[DFT-r2SCAN] tetragonal CuTh2 (101) surface (space group No. 140), 11.1 Å film: work function = 3.15 eV
[PET-MAD-S 1.6 (machine-learned potential)] cubic MoTa (space group No. 221), Nb incorporated on the Ta sublattice (NbTa), 1 in 16: substitution energy = 0.23 eV
[DFT-r2SCAN] orthorhombic Ag2S (100) surface (space group No. 63), 4.6 Å film: ionization potential = 5.68 eV
[DFT-PBEsol] Fe3Al (space group Fm-3m), In substituting for Al, 1 in 8 (remark: doubtful: the average over energy may be far from the value at the Fermi level itself, and can even change the other way): density of states within about 0.4 eV of the Fermi level = 1.004 states/eV per atom, spin polarisation near the Fermi level = -26.34 %
[DFT-PBE] monoclinic Al2F10FeMn (space group No. 12): net magnetic moment = 0.64 μB per atom
[DFT-PBE] cubic ordered Ta0.5Nb0.5 (space group No. 221): transverse speed of sound in a polycrystal = 1.996 km/s, elastic Debye temperature = 255.0 K [expt.: Ta0.5Nb0.5 (alloy, Im-3m): Debye temperature = 239 K (calorimetric, T³ term of normal-state heat capacity)]
[DFT-PBEsol] tetragonal ordered W0.25Mo0.75 (110) surface (space group No. 123), 6.7 Å film: density of states within about 0.2 eV of the Fermi level = 0.983 states/eV per atom
[DFT-PBEsol] Hf2Se6Zr, Ta incorporated on the Hf sublattice (TaHf) in a sheet, 25% Ta: calculated gap between filled and empty levels = 0.000 eV